Calculated properties

With r2SCAN, we obtain for MgCaRb2Sb2 (P-4m2, No. 115) a modulus of rigidity (Hill average) of 12.16 GPa, an E_Hill of 30.69 GPa, an elastic modulus C11 of 44.94 GPa, an elastic modulus C12 of 9.62 GPa, an elastic modulus C13 of 13.29 GPa and an elastic modulus C33 of 32.57 GPa.
With PET-MAD-S 1.6 (machine-learned potential), we obtain for Ba2HFI2 (P21/m) (2 + 2 superlattice) a modulus of rigidity (Hill average) of 15.64 GPa, an E_Hill of 39.41 GPa, a Poisson's ratio (Voigt–Reuss–Hill average) of 0.260, a polycrystalline longitudinal sound velocity of 3.040 km/s, an aggregate shear-wave velocity V_S of 1.732 km/s and a Debye temperature derived from elastic moduli of 186.3 K.
Calculations on RhCoNb6 (P-4m2, No. 115) (superlattice, 2/2 stacking) with SevenNet-0 (machine-learned potential) yield a modulus of rigidity (Hill average) of 48.24 GPa, an E_Hill of 134.0 GPa, a Poisson's ratio (Voigt–Reuss–Hill average) of 0.389, a polycrystalline longitudinal sound velocity of 5.492 km/s, an aggregate shear-wave velocity V_S of 2.340 km/s and a Debye temperature derived from elastic moduli of 306.6 K.
Calculations on IrNiGe2 (Pmc21, No. 26) (superlattice, 1/1 stacking) with MACE-MPA-0 (machine-learned potential) yield a modulus of rigidity (Hill average) of 62.22 GPa, an E_Hill of 163.8 GPa, a highest phonon frequency at q = 0 for the cell used in the calculation of 248.1 cm^-1, a Poisson's ratio (Voigt–Reuss–Hill average) of 0.316, a polycrystalline longitudinal sound velocity of 4.559 km/s and an aggregate shear-wave velocity V_S of 2.365 km/s.
With SevenNet-0 (machine-learned potential), we obtain for Ti4Ga2GeC (P-3m1) (1 + 1 superlattice) a modulus of rigidity (Hill average) of 40.82 GPa, an E_Hill of 110.4 GPa, a highest phonon frequency at q = 0 for the cell used in the calculation of 539.1 cm^-1, a Poisson's ratio (Voigt–Reuss–Hill average) of 0.352, a polycrystalline longitudinal sound velocity of 5.624 km/s and an aggregate shear-wave velocity V_S of 2.686 km/s.
With PET-OMat-S (machine-learned potential), we obtain for Al3Rh2Ir (P4/mmm, No. 123) a modulus of rigidity (Hill average) of 97.46 GPa, an E_Hill of 251.8 GPa, an elastic modulus C11 of 308.2 GPa, an elastic modulus C12 of 148.1 GPa, an elastic modulus C13 of 150.1 GPa and an elastic modulus C33 of 298.7 GPa.
With MACE-MPA-0 (machine-learned potential), we obtain for YPtNiIn (P63mc) a modulus of rigidity (Hill average) of 35.54 GPa, an E_Hill of 95.80 GPa, an elastic modulus C11 of 154.7 GPa, an elastic modulus C12 of 97.70 GPa, an elastic modulus C13 of 72.75 GPa and an elastic modulus C33 of 150.2 GPa.
Calculations on AuAgTi2 (P2/m, No. 10) (superlattice, 2/2 stacking) with EAM (force field) yield a modulus of rigidity (Hill average) of 29.71 GPa, an E_Hill of 82.35 GPa, a Poisson's ratio (Voigt–Reuss–Hill average) of 0.386, a polycrystalline longitudinal sound velocity of 4.139 km/s, an aggregate shear-wave velocity V_S of 1.784 km/s and a Debye temperature derived from elastic moduli of 229.8 K.
Calculations on ZnRbAs (P63/mmc, No. 194) with PET-MAD-S 1.6+D3(BJ) (machine-learned potential) yield a modulus of rigidity (Hill average) of 26.13 GPa, an E_Hill of 63.28 GPa, an elastic modulus C11 of 101.4 GPa, an elastic modulus C12 of 26.94 GPa, an elastic modulus C13 of 11.25 GPa and an elastic modulus C33 of 50.54 GPa.
With PET-OMat-S (machine-learned potential), we obtain for ZrScP2 (R-3m, No. 166) a modulus of rigidity (Hill average) of 67.34 GPa, an E_Hill of 168.9 GPa, an elastic modulus C11 of 200.8 GPa, an elastic modulus C12 of 59.36 GPa, an elastic modulus C13 of 83.49 GPa and an elastic modulus C33 of 175.2 GPa.
Calculations on ordered Ba0.5Sr0.5O (P-6m2, No. 187) (superlattice, 1/1 stacking) with WC yield a modulus of rigidity (Hill average) of 43.16 GPa, an E_Hill of 111.5 GPa, a Poisson's ratio (Voigt–Reuss–Hill average) of 0.291, a polycrystalline longitudinal sound velocity of 5.000 km/s, an aggregate shear-wave velocity V_S of 2.713 km/s and a Debye temperature derived from elastic moduli of 342.7 K.
With SevenNet-0 (machine-learned potential), we obtain for Sc2Ni8ZnAu (P-4m2) (1 + 1 superlattice) a modulus of rigidity (Hill average) of 47.93 GPa, an E_Hill of 131.1 GPa, a Poisson's ratio (Voigt–Reuss–Hill average) of 0.367, a polycrystalline longitudinal sound velocity of 5.122 km/s, an aggregate shear-wave velocity V_S of 2.346 km/s and a Debye temperature derived from elastic moduli of 334.3 K.
With MACE-MPA-0 (machine-learned potential), we obtain for BiPd2Rh2La2SbAs2 (P21/m, No. 11) (superlattice, 2/2 stacking) a modulus of rigidity (Hill average) of 29.32 GPa, an E_Hill of 79.89 GPa, a Poisson's ratio (Voigt–Reuss–Hill average) of 0.362, a polycrystalline longitudinal sound velocity of 3.862 km/s, an aggregate shear-wave velocity V_S of 1.795 km/s and a Debye temperature derived from elastic moduli of 216.5 K.
Calculations on Mg2TaPd3 (P4/mmm) with PET-MAD-S 1.6 (machine-learned potential) yield a modulus of rigidity (Hill average) of 44.71 GPa, an E_Hill of 118.1 GPa, an elastic modulus C11 of 159.7 GPa, an elastic modulus C12 of 75.39 GPa, an elastic modulus C13 of 96.62 GPa and an elastic modulus C33 of 134.7 GPa.
Calculations on Ru2Al2Cu (P2/c, No. 13) (superlattice, 2/2 stacking) with PET-OMAD-S (machine-learned potential) yield a modulus of rigidity (Hill average) of 60.71 GPa, an E_Hill of 163.7 GPa, a Poisson's ratio (Voigt–Reuss–Hill average) of 0.348, a polycrystalline longitudinal sound velocity of 5.710 km/s, an aggregate shear-wave velocity V_S of 2.755 km/s and a Debye temperature derived from elastic moduli of 389.4 K.
With PET-MAD-S 1.6 (machine-learned potential), we obtain for Cu2LaLiP2 (P-3m1, No. 164) a modulus of rigidity (Hill average) of 45.88 GPa, an E_Hill of 117.1 GPa, an elastic modulus C11 of 181.1 GPa, an elastic modulus C12 of 46.11 GPa, an elastic modulus C13 of 47.33 GPa and an elastic modulus C33 of 144.5 GPa.
With MACE-MPA-0 (machine-learned potential), we obtain for RhIrTi (P2/c, No. 13) (superlattice, 2/2 stacking) a modulus of rigidity (Hill average) of 104.8 GPa, an E_Hill of 273.8 GPa, a Poisson's ratio (Voigt–Reuss–Hill average) of 0.307, a polycrystalline longitudinal sound velocity of 5.383 km/s, an aggregate shear-wave velocity V_S of 2.841 km/s and a Debye temperature derived from elastic moduli of 386.7 K.
Calculations on Bi2Se2ICl (P3m1, No. 156) (superlattice, 1/1 stacking) with r2SCAN+D3(BJ) yield a modulus of rigidity (Hill average) of 12.29 GPa, an E_Hill of 31.29 GPa and a Poisson's ratio (Voigt–Reuss–Hill average) of 0.273.
With PET-MAD-S 1.6 (machine-learned potential), we obtain for W2Ti2C3 (C2/m, No. 12) a modulus of rigidity (Hill average) of 123.7 GPa, an E_Hill of 316.7 GPa, a Poisson's ratio (Voigt–Reuss–Hill average) of 0.280, a polycrystalline longitudinal sound velocity of 6.188 km/s, an aggregate shear-wave velocity V_S of 3.422 km/s and a Debye temperature derived from elastic moduli of 507.1 K.
Calculations on Zr2CoNiGe2 (P21/c) (2 + 2 superlattice) with SevenNet-0 (machine-learned potential) yield a modulus of rigidity (Hill average) of 42.50 GPa, an E_Hill of 116.8 GPa, a Poisson's ratio (Voigt–Reuss–Hill average) of 0.374, a polycrystalline longitudinal sound velocity of 5.206 km/s, an aggregate shear-wave velocity V_S of 2.332 km/s and a Debye temperature derived from elastic moduli of 312.3 K.
Calculations on Pd2LaSbP (P4/nmm, No. 129) with PET-OMat-S (machine-learned potential) yield a modulus of rigidity (Hill average) of 32.93 GPa, an E_Hill of 89.31 GPa, an elastic modulus C11 of 146.9 GPa, an elastic modulus C12 of 82.51 GPa, an elastic modulus C13 of 78.61 GPa and an elastic modulus C33 of 157.3 GPa.
With MACE-MPA-0 (machine-learned potential), we obtain for Al2AgCuO4 (R-3m, No. 166) (superlattice, 1/1 stacking) a modulus of rigidity (Hill average) of 71.93 GPa, an E_Hill of 188.2 GPa, an elastic modulus C11 of 278.8 GPa, an elastic modulus C12 of 87.65 GPa, an elastic modulus C13 of 77.00 GPa and an elastic modulus C33 of 459.2 GPa.
Calculations on Ga4PN2Sb (I-4) with MACE-MPA-0 (machine-learned potential) yield a modulus of rigidity (Hill average) of 31.02 GPa, an E_Hill of 80.33 GPa, an elastic modulus C11 of 96.33 GPa, an elastic modulus C12 of 51.00 GPa, an elastic modulus C13 of 52.11 GPa and an elastic modulus C33 of 84.56 GPa.
With MACE-MPA-0 (machine-learned potential), we obtain for NaCl-type InSb a modulus of rigidity (Hill average) of 18.09 GPa, an E_Hill of 47.98 GPa, an elastic modulus C11 of 104.0 GPa, an elastic modulus C12 of 16.93 GPa, an elastic modulus C44 of 9.09 GPa and a Poisson's ratio (Voigt–Reuss–Hill average) of 0.326. When InSb (F-43m) is measured, the shear modulus is 23 GPa (isotropic average) and the Poisson's ratio is 0.298 (isotropic average of measured elastic constants). When InSb (zincblende, F-43m) is measured, the Young's modulus is 61.9 GPa (isotropic polycrystal average).